First-principles data

At the GGA-PBE level, Pd2Co2SeSTe2 (P3m1) shows a ρ_calc of 8.112 g/cm3, a mean NN distance of 2.543 Å, a lattice parameter a of 3.834 Å, a length of lattice vector c of 11.20 Å and a mean distance between the cobalt site and the 8 closest atoms of 2.582 Å.
At the GGA-PBE level, PbSiCSn (P3m1) shows a ρ_calc of 7.577 g/cm3, a mean NN distance of 2.408 Å, a lattice parameter a of 3.205 Å, a length of lattice vector c of 18.03 Å and a mean distance between the Pb site and its first-shell neighbors of 3.365 Å.
At the GGA-PBE level, CdCuO₂ (P4/mmm) shows a ρ_calc of 7.195 g/cm3, a mean NN distance of 2.084 Å, a lattice parameter a of 3.885 Å, a length of lattice vector c of 3.180 Å and a mean distance between the cadmium site and the 8 closest atoms of 2.510 Å.
At the GGA-PBE level, Sn₂Si (P3m1) shows a ρ_calc of 4.780 g/cm3, a mean NN distance of 2.665 Å, a lattice parameter a of 4.428 Å, a length of lattice vector c of 10.87 Å and a mean distance between the tin site and the 4 closest atoms of 2.739 Å.
According to GGA-PBE, Pb₂SnTiO₆ (Amm2) has a ρ_calc of 7.518 g/cm3, a mean NN distance of 2.041 Å, a lattice parameter a of 3.871 Å, a b-axis lattice constant of 7.775 Å, a length of lattice vector c of 9.934 Å and a mean distance between the tin site and the 5 closest atoms of 2.049 Å.
According to GGA-PBE, Sn2HfGeSb4 (Cm) has a ρ_calc of 5.506 g/cm3, a mean NN distance of 2.746 Å, a lattice parameter a of 12.07 Å, a b-axis lattice constant of 8.020 Å, a length of lattice vector c of 7.199 Å and a conventional-cell β of 122.4 degrees.
According to r2SCAN meta-GGA, ZrGeO₄ (R-3m) has a ρ_calc of 2.460 g/cm3, a mean NN distance of 1.787 Å, a lattice parameter a of 6.034 Å, a length of lattice vector c of 29.27 Å and a mean distance between the zirconium site and the 4 closest atoms of 1.950 Å.
At the GGA-PBE level, Ta₂MoN₃ (P-6) shows a ρ_calc of 12.16 g/cm3, a mean NN distance of 2.077 Å, a lattice parameter a of 5.201 Å, a length of lattice vector c of 2.913 Å and a mean distance between the molybdenum site and the 6 closest atoms of 2.173 Å.
At the GGA-PBEsol level, Mg₂Cd₃O₅ (I-4m2) shows a ρ_calc of 5.373 g/cm3, a mean NN distance of 2.090 Å, a lattice parameter a of 3.445 Å, a length of lattice vector c of 24.26 Å and a mean distance between the cadmium site and the 4 closest atoms of 2.191 Å.
According to GGA-PBE, Nb₃MoN₄ (Pm-3m) has a ρ_calc of 8.403 g/cm3, a mean NN distance of 2.199 Å, a lattice parameter a of 4.399 Å and a mean distance between the molybdenum site and the 6 closest atoms of 2.199 Å.
According to GGA-PBEsol, Zr₆TiTe₂ (P-62m) has a ρ_calc of 7.390 g/cm3, a mean NN distance of 2.836 Å, a lattice parameter a of 7.712 Å, a length of lattice vector c of 3.710 Å and a mean distance between the titanium site and the 6 closest atoms of 2.668 Å.
According to GGA-PBEsol, MgZnSbI (P3m1) has a ρ_calc of 4.131 g/cm3, a mean NN distance of 2.678 Å, a lattice parameter a of 4.695 Å, a length of lattice vector c of 7.126 Å and a mean distance between the antimony site and the 4 closest atoms of 2.671 Å.
At the GGA-PBEsol level, PbSiGe₂ (P-4m2) shows a ρ_calc of 6.117 g/cm3, a mean NN distance of 2.507 Å, a lattice parameter a of 4.146 Å, a length of lattice vector c of 6.011 Å and a mean distance between the lead site and the 4 closest atoms of 2.681 Å.
According to GGA-PBE, In₃N₂As (P3m1) has a ρ_calc of 6.215 g/cm3, a mean NN distance of 2.262 Å, a lattice parameter a of 3.774 Å, a length of lattice vector c of 9.688 Å and a mean distance between the nitrogen site and the 4 closest atoms of 2.246 Å.
At the GGA-PBEsol level, CdSnSeTe (P3m1) shows a ρ_calc of 5.593 g/cm3, a mean NN distance of 2.767 Å, a lattice parameter a of 4.869 Å, a length of lattice vector c of 6.329 Å and a mean distance between the tin site and the 4 closest atoms of 2.862 Å.
At the GGA-PBE level, B20 NiSi (P2₁3) shows a ρ_calc of 6.250 g/cm3, a mean NN distance of 2.365 Å, a lattice parameter a of 4.518 Å and a mean distance between the nickel site and the 13 closest atoms of 2.588 Å. Experimentally, NiSi (Pnma) has a density of 5.93 g/cm³.
At the GGA-PBEsol level, NbWCo4 (F-43m) (-0.75% uniaxial strain along [110]) shows a ρ_calc of 11.95 g/cm3, a mean NN distance of 2.447 Å, a shortest Co nearest-neighbour distance of 2.304 Å, a longest Co bond length in the first coordination shell of 2.337 Å and an avg. transverse strain ε_T of 0.228 %.
According to GGA-PBE, CuPt-type GaInAs₂ has a ρ_calc of 5.202 g/cm3, a mean NN distance of 2.542 Å, a lattice parameter a of 4.223 Å, a length of lattice vector c of 20.73 Å and a mean distance between the indium site and the 4 closest atoms of 2.636 Å.
According to GGA-PBEsol, Zn₂NiH₄ (Cmmm) has a ρ_calc of 5.910 g/cm3, a mean NN distance of 1.682 Å, a lattice parameter a of 5.358 Å, a b-axis lattice constant of 6.407 Å, a length of lattice vector c of 6.335 Å and a mean distance between the zinc site and the 8 closest atoms of 2.191 Å.
According to r2SCAN meta-GGA, Ge2ZrSiO6 (Amm2) has a ρ_calc of 4.699 g/cm3, a mean NN distance of 1.808 Å, a lattice parameter a of 7.051 Å, a b-axis lattice constant of 5.688 Å, a length of lattice vector c of 6.353 Å and a mean distance between the silicon site and the 4 closest atoms of 1.645 Å.
According to GGA-PBEsol, CuAl2-type Ta2Ni (I4/mcm) has a ρ_calc of 15.30 g/cm3, a mean NN distance of 2.543 Å, a lattice parameter a of 6.162 Å, a length of lattice vector c of 4.809 Å and a mean distance between the tantalum site and the 15 closest atoms of 2.966 Å. In the lab, Ta2Ni (I4/mcm) shows a = 6.197, c = 4.86 Å (diffraction).
According to GGA-PBE, Al (Cmcm) has a ρ_calc of 2.536 g/cm3, a mean NN distance of 2.793 Å, a lattice parameter a of 2.804 Å, a b-axis lattice constant of 8.918 Å, a length of lattice vector c of 2.826 Å and a shortest distance between aluminum and a neighbouring atom of 2.793 Å. In the lab, Al (phase not stated) shows a density of 2.7 g/cm³ (293 K, cubic).
At the PBE+D3(BJ) level, Sb₂BiClI₂ (Pmc2₁) shows a ρ_calc of 6.026 g/cm3, a mean NN distance of 2.962 Å, a lattice parameter a of 4.089 Å, a b-axis lattice constant of 10.64 Å, a length of lattice vector c of 9.394 Å and a mean distance between the bismuth site and the 3 closest atoms of 2.987 Å.
According to GGA-PBEsol, Lu₂ScAlO₆ (R-3) (R-3 ordering, 64% unlike pairs) has a ρ_calc of 7.420 g/cm3, a mean NN distance of 1.990 Å, a lattice parameter a of 5.468 Å and a length of lattice vector c of 26.85 Å.
At the GGA-PBE level, Li₃SbO₄ (Pmn2₁) shows a ρ_calc of 3.631 g/cm3, a mean NN distance of 1.938 Å, a lattice parameter a of 6.528 Å, a b-axis lattice constant of 5.633 Å, a length of lattice vector c of 5.139 Å and a mean distance between the antimony site and the 4 closest atoms of 1.912 Å.
At the r2SCAN meta-GGA level, Hg3P2 (Ia-3) shows a ρ_calc of 8.931 g/cm3, a mean NN distance of 2.527 Å, a lattice parameter a of 12.54 Å and a mean distance between the mercury site and the 4 closest atoms of 2.762 Å.
According to GGA-PBEsol, YSc₂In₂N₅ (P1) has a ρ_calc of 6.429 g/cm3, a mean NN distance of 2.251 Å, a lattice parameter a of 5.602 Å, a b-axis lattice constant of 6.588 Å and a length of lattice vector c of 7.341 Å.
At the GGA-PBEsol level, In₃GaP₄ (P-43m) (-2% (001) biaxial strain) shows a ρ_calc of 4.750 g/cm3, a mean NN distance of 2.427 Å, a shortest P nearest-neighbour distance of 2.371 Å, a longest P bond length in the first coordination shell of 2.522 Å and an ε_zz (z normal to the (001) plane) of 2.091 %.
According to GGA-PBEsol, LiMg2O4 (Imma) has a ρ_calc of 2.924 g/cm3, a mean NN distance of 1.979 Å, a lattice parameter a of 4.276 Å, a b-axis lattice constant of 6.632 Å, a length of lattice vector c of 9.574 Å and a mean distance between the Mg site and its first-shell neighbors of 2.024 Å.
At the GGA-PBE level, BaCd₂P₂ (P-3m1) shows a ρ_calc of 5.400 g/cm3, a mean NN distance of 2.804 Å, a lattice parameter a of 4.451 Å, a length of lattice vector c of 7.601 Å and a mean distance between the phosphorus site and the 4 closest atoms of 2.712 Å. Experimentally, BaCd2P2 (P-3m1) has a = 4.402 Å (powder, Guinier X-ray diffraction).
At the GGA-PBE level, cubic CaTiO₃ (Pm-3m) shows a ρ_calc of 3.848 g/cm3, a mean NN distance of 2.104 Å, a lattice parameter a of 3.886 Å and a mean distance between the titanium site and the 6 closest atoms of 1.943 Å. In the lab, it shows a = 3.85 Å (cubic perovskite, pseudocubic). In the lab, CaTiO3 (perovskite, Pnma) shows a density of 4.03 g/cm³ (293 K).
According to GGA-PBEsol, In₂AuSb₃ (Imm2) has a ρ_calc of 6.747 g/cm3, a mean NN distance of 2.708 Å, a lattice parameter a of 4.605 Å, a b-axis lattice constant of 13.96 Å, a length of lattice vector c of 6.066 Å and a mean distance between the gold site and the 4 closest atoms of 2.646 Å.